## Sn2CGe (space group Pm), at 3 GPa
MACE-MPA-0 (machine-learned potential) results
mean atomic volume: 19 Å³/atom

## hexagonal CsLiTe2 (space group P63/mmc), at 1.5 GPa
SevenNet-0 (machine-learned potential) results
mean atomic volume: 37 Å³/atom

## 1T-HfSe2 (space group P-3m1), uniaxially strained by +1.6% along [11-20]
PBE+D3(BJ) results
remark: doubtful
orientationally averaged electronic relative permittivity ε_r,∞: 12.32
measured: unstrained HfSe2 (P-3m1): electronic permittivity = 8.05 (in the basal plane, infrared reflectivity)

## orthorhombic Au2Cu2In3Sn (space group Pmm2)
SevenNet-0 (machine-learned potential) results
isotropic shear modulus μ (Hill approximation): 9.06 GPa
Young's modulus (Voigt–Reuss–Hill average): 25.99 GPa

## hexagonal ReSSe (space group P63mc)
PBE+D3(BJ) results
elastic tensor component C33: 66.79 GPa
elastic tensor component C44: 20.41 GPa

## HfTiCN (space group P3m1)
WC results
mean density of states in a window of roughly ±0.2 eV centred on E_F: 0.402 states/eV per atom
average Fermi velocity: 4.010 10⁵ m/s

## tetragonal FeNbO6Sr2 (space group P4/mmm)
r2SCAN meta-GGA results
mean atomic volume: 13 Å³/atom

## L12 Ga3Sc (space group Pm-3m)
vdW-DF-cx results
mean atomic volume: 17 Å³/atom
measured: volume = 17.17 Å³/atom (diffraction)

## CuPt-ordered InGaP2 (space group R3m), -1.2% biaxial strain in the (10-10) plane
HSE06@PBE results
computed smallest direct gap: 1.258 eV
measured: unstrained InGaP2 (CuPt-ordered, R3m): band gap = 1.8 eV (298 K, approximate, spontaneously ordered sample)

## HfZr2O6 (space group P-3m1)
DFT (PBEsol) results
mean atomic volume: 11 Å³/atom

## orthorhombic GeO8Si2Sn (space group Imm2)
AM05 results
reciprocal of the direction-averaged inverse hole effective mass: 1.339 mₑ

## orthorhombic In4SSe2Te (space group Fmm2)
PET-OMat-S (machine-learned potential) results
remark: without LO-TO splitting
highest optical phonon frequency at Γ: 275 cm^-1